r²SCAN predicts that P substituting for Te in a sheet of Hf3S2Se2Te2 (1 in 6) (remark: doubtful) has a work function of 5.69 eV. HSE predicts that Ti substituting for Y in LiYS2 (R-3m) (25% Ti) (remark: doubtful: the step to a band edge, which was taken from another method's bands, may not hold here) has a calculated widest gap near the Fermi level of 1.512 eV and a calculated gap between filled and empty levels of 1.512 eV. GGA-PBEsol predicts that phosphorus incorporated on the sulfur sublattice (PS) (site 3 of 5) in a sheet of HfSn₂S₅Se (doped with 6.67% phosphorus) has a calculated widest gap near the Fermi level of 0.557 eV and a calculated gap between filled and empty levels of 0.000 eV. GGA-PBEsol predicts that MnZnF₂Cl₂ (Cmmm, No. 65) has a volume of 15.9 Å³/atom. LDA+SOC predicts that the L12 ScPt₃(111) surface (4.6-Å-thick slab) has a density of states within about 0.2 eV of the Fermi level of 0.994 states/eV per atom. LDA gives As substituting for S (site 2 of 4) in TiMoS4 (R3m) (1 in 16) a density of states within about 0.4 eV of the Fermi level of 0.337 states/eV per atom. rigid-ion Morse (force field) gives the ordered Zr₀.₅Ti₀.₅O₂(010) surface (P2₁2₁2, No. 18) (10.3-Å-thick slab) a surface energy of 1.93 J/m2. GGA-PBEsol gives the (11-20) surface of Mg2SSe (R-3m) (7.5 Å film) a mean distance to the nearest neighbour of 2.498 Å, a distance between the film's outermost nuclei of 6.152 Å and a shortest distance between two atoms of 2.430 Å. GGA-PBEsol gives a neutral Sc vacancy (site 1 of 2) in Sc3In2N5 (R-3m) (30-atom cell, from the pure elements) a formation energy of 9.14 eV. Measurements on AlTaO4 (C2/m) find a volume of 11.73 Å³/atom (diffraction). GGA-PBEsol predicts that AlTaO₄ (I4₁md, No. 109) has a volume of 10.3 Å³/atom. vdW-DF2 predicts that a two-dimensional (2D) nanosheet of Si₃H (outermost H replaced by Cl) has a calculated band gap of 1.31 eV. rev-vdW-DF2 predicts that antimony incorporated on the tellurium sublattice (SbTe) (next to 3 Mo) in ordered W₀.₅Mo₀.₅Te₂ (P6̄m2, No. 187) (1-in-16 replacement) has a lattice constant a of 3.546 Å, a lattice constant c of 13.79 Å, a mean distance from the doped site to its 3 nearest neighbours of 2.747 Å and a change in volume per atom of -1.469 %. Experimentally, InAs (F-43m) has a longitudinal speed of sound of 4.2 km/s, a transverse speed of sound of 2.35 km/s and a Debye temperature of 249 K (sphalerite, 0 K). GGA-PBEsol predicts that zinc-blende InAs (remark: doubtful) has a longitudinal speed of sound in a polycrystal of 3.934 km/s, a transverse speed of sound in a polycrystal of 2.025 km/s and an elastic Debye temperature of 221.6 K. When undoped YPtSb (F-43m) is measured, the band gap is 0.16 eV (high-temperature resistivity). HSE06@PBE gives a neutral platinum vacancy defect (VPt) in half-Heusler YPtSb (calculated in a cell of 24 atoms) a calculated widest gap near the Fermi level of 0.318 eV and a calculated gap between filled and empty levels of 0.318 eV. GGA-PBEsol gives PbSn4SeTe4 (I4/mmm) a lattice constant a of 4.419 Å and a lattice constant c of 31.28 Å. PET-OMAD-S (machine-learned potential) gives the InGa₂As₃(110) surface (Cmc2₁, No. 36) (12.0-Å-thick slab) a surface energy of 0.51 J/m2. GGA-PBE predicts that a neutral iodine-on-lithium antisite defect (ILi) in LiGaAsI (R3m, No. 160) (calculated in a cell of 28 atoms) has a mean outward shift of the defect site's first shell of neighbours of 0.329 Å and a largest shift of a host atom of 0.995 Å. Experimentally, SnO2 (P42/mnm) has an electron affinity of 4.9 eV. HSE06@PBE gives the SnO₂(0001) surface (P3₂21, No. 154) (10.4-Å-thick slab) an electron affinity of 5.36 eV. Experimentally, the (110) surface of CdTe (F-43m) has an ionisation energy of 5.8 eV ((110) face). GGA-PBE predicts that the sphalerite-type CdTe(110) surface (9.2-Å-thick slab) has an ionization energy of 5.24 eV. GGA-PBE predicts that a two-dimensional (2D) nanosheet of SnTeSe (remark: doubtful) has an ionization energy of 5.53 eV. PET-OMat-S (machine-learned potential) predicts that a neutral tellurium vacancy defect (VTe) (site 3 of 5) in WMo₃Se₃Te₅ (Pm, No. 6) (24-atom simulation cell, with respect to the elemental phases) (remark: doubtful: it includes the strain energy of another functional's geometry) has a formation energy of 1.93 eV. r2SCAN+D3(BJ) gives arsenic incorporated on the germanium sublattice (AsGe) (site 3 of 4) in Ge₄Si₃C₃ (Cm, No. 8) (1-in-12 replacement) a density of states within about 0.4 eV of the Fermi level of 0.200 states/eV per atom. rev-vdW-DF2 gives a neutral hydrogen vacancy defect (VH) in hexagonal CdH₂O₂ (30-atom simulation cell, with respect to the elemental phases) a formation energy of 2.75 eV. r²SCAN gives boron incorporated on the carbon sublattice (BC) in Si₃C (C2/m, No. 12) (doped with 12.5% boron) a density of states within about 0.4 eV of the Fermi level of 0.075 states/eV per atom.